Calculated properties

When Li4Cu6PS5 (P-6m2) is calculated with r²SCAN, the magnetic moment is 0.00 μ_B/atom.
When Al5LaNi2 (Immm) is calculated with GGA-PBE, the average volume per atom is 17.3 A^3/atom.
When Ag3LiO2 (Ibam) is calculated with r²SCAN, the formation energy from the elements is -0.67 eV/atom.
When CoNa2O3 (C2/c) is calculated with the learned potential PET-OMATPES, at its own relaxed structure and not DFT's, the volume after relaxation with a machine learning potential is 10.33 A^3/atom, the MLFF-predicted E_form after MLFF relaxation is -1.311 eV/atom and the ΔE_MLIP vs. competing phases (all phases MLIP-relaxed) is 156 meV/atom.
When AlHSiSr (P-3m1) is calculated with r²SCANh, the theoretical band-gap energy is 0.87 eV. Experiment gives AlHSiSr (P3m1) an optical gap of 0.63 eV (at an unstated temperature, by optical absorption).
When Cu3S5Se (P2/m) is calculated with r²SCAN+rVV10, the formation energy from the elements is -0.19 eV/atom.
We ran r²SCAN on Mn16Nb6Si7 (Fm-3m) and found that its calculated density is 7.01 g/cm^3, its energy above the lowest-energy combination of other phases is 112 meV/atom, its atomisation energy per atom is 4.54 eV/atom and its density of states at the Fermi energy is 0.54 per eV per atom.
We ran r²SCAN on CuLiPd2 (Fm-3m) and found that its calculated density is 8.97 g/cm^3, its atomisation energy per atom is 3.70 eV/atom and its density of states at the Fermi energy is 0.336 per eV per atom.
We ran r²SCAN+rVV10 on CuO6RbRu2 (P-1) and found that its calculated density is 5.03 g/cm^3, its energy above the lowest-energy combination of other phases is 58 meV/atom and its atomisation energy per atom is 4.72 eV/atom.
When AgSTl (Cmcm) is calculated with optB86b-vdW, the formation energy from the elements is -0.19 eV/atom. In experiments on AgSTl (phase not stated), the formation enthalpy is -72.9 kJ/mol (298 K, EMF).
When CsI3V (P63/mmc) is calculated with a test of r²SCAN+U+rVV10's magnetic order (no splitting calculated), the average altermagnetic spin splitting (HSE06) is 0.000 eV.
When Bi2CuTm5 (I4/mcm) is calculated with the learned potential PET-OMat, at its own relaxed structure and not DFT's, the volume after relaxation with a machine learning potential is 26.83 A^3/atom, the MLFF-predicted E_form after MLFF relaxation is -0.432 eV/atom and the ΔE_MLIP vs. competing phases (all phases MLIP-relaxed) is 36 meV/atom.
When Ba2CaO6Po (R-3) is calculated with r²SCANh, the theoretical band-gap energy is 3.29 eV.
We ran r²SCAN+rVV10 on AgLuS2 (R-3m) and found that its magnetic moment is 0.00 μ_B/atom.
When BrCu (P4/nmm) is calculated with r²SCAN, the formation energy from the elements is -0.33 eV/atom. As measured, BrCu (F-43m) has a formation enthalpy of -105.6 kJ/mol, or -0.5472 eV/atom (powder, 298.15 K, HBr solution calorimetry).
We ran r²SCAN on TlGeI3 (R3m) and found that its formation energy from the elements is -0.45 eV/atom.